DFT results

- trigonal Mg5ZnTe6 (P-31m), uniaxial strain ∥ [0001]: +2%: PBEsol frequency of the lowest Γ-point optical mode (negative values denote imaginary frequencies) 53.01 cm^-1
- Pt2Mo-type MoNi2, -3% biaxial strain parallel to (001): r2SCAN maximum distance from Mo to its first-shell neighbors 2.579 angstrom, out-of-plane strain normal to (001) 2.751 %
- rhombohedral Sn3S2SeTe3 (R3): rev-vdW-DF2 (remark: doubtful: it relaxed to a cell whose proportions differ from the given one's by over 8%) E_form -0.23 eV per atom
- cubic AgTeF6 (Fm-3m), +0.8% biaxial strain parallel to (111): PET-MAD-S 1.6 (machine-learned potential) frequency of the lowest Γ-point optical mode (negative values denote imaginary frequencies) 35.07 cm^-1
- ZnInGaS4 (I-4): PBEsol E_form -0.70 eV per atom
- rhombohedral HfGe2Si3N8 (R-3m): PBEsol elastic stiffness coefficient c13 108.7 GPa, elastic stiffness coefficient c33 485.5 GPa, elastic stiffness coefficient c44 154.6 GPa, Poisson's ratio (Voigt–Reuss–Hill average) 0.222, longitudinal wave speed cL in a polycrystal 8.549 km s⁻¹, polycrystalline transverse sound velocity 5.110 km s⁻¹
- Rb2CdGeS4 (I-4): r2SCAN ε(0) 9.8
- B2 CoFe (Pm-3m), under biaxial strain of -3% in the (111) plane, other dimensions fixed: EAM (force field) strain energy 32.45 meV atom⁻¹, average in-plane stress (tensile positive) -16.47 GPa
- LaCu2AsP (I4mm): r2SCAN average DOS within approximately ±0.2 eV of the Fermi level 0.324 states/eV per atom, direction-averaged Drude plasma frequency 4.282 eV, intraband plasma frequency ωp (E ∥ ab) 3.572 eV, ωp ∥ c 5.429 eV, direction-averaged ρλ 18.28 10⁻¹⁶ Ω m², basal-plane resistivity scaling figure of merit (ρ0λ) 24.34 10⁻¹⁶ Ω m²
- hexagonal Ti3W3Ge2Si (P-62m): LDA average DOS within approximately ±0.4 eV of the Fermi level 0.740 states/eV per atom
- orthorhombic LaAg (Cmcm): PBEsol atomic volume 27.2 Å3/atom; vs experiment: LaAg (Pm-3m): volume 26.58 Å³/atom (diffraction)
- orthorhombic Cu2MnSiSe2Te2 (Fmm2): PBEsol (remark: without LO-TO splitting) highest optical phonon frequency at Γ 360 cm^-1
- rhombohedral HfS2 (R-3m): r²SCAN+rVV10 (remark: without LO-TO splitting) highest optical phonon frequency at Γ 334 cm^-1; vs experiment: HfS2 (P-3m1): highest zone-centre phonon 336 cm⁻¹ (single crystal, Raman scattering)
- cubic MnCu4In (F-43m): SCAN+rVV10 average DOS within approximately ±0.2 eV of the Fermi level 0.312 states/eV per atom, spin polarization near the Fermi level 28.67 %, maximum site-projected spin moment 4.159 μ_B; vs experiment: MnCu4In (P63mc): ordered moment 4.5 μB (for Mn, at 22 K, by neutron diffraction)
- BeMgSi2P4 (I-4): PET-MAD-S 1.6 (machine-learned potential) polycrystalline shear modulus in the Voigt-Reuss-Hill approximation 47.41 GPa, Young's modulus (Voigt–Reuss–Hill average) 119.4 GPa, elastic stiffness coefficient c11 125.8 GPa, elastic stiffness coefficient c12 56.87 GPa, elastic stiffness coefficient c13 62.85 GPa, elastic stiffness coefficient c33 126.5 GPa
- CaScLi2Ga2 (P-3m1), +4.5% biaxial strain in the (0001) plane: LDA average DOS within approximately ±0.2 eV of the Fermi level 0.681 states/eV per atom, strain energy 27.72 meV atom⁻¹, average in-plane stress (tensile positive) 4.692 GPa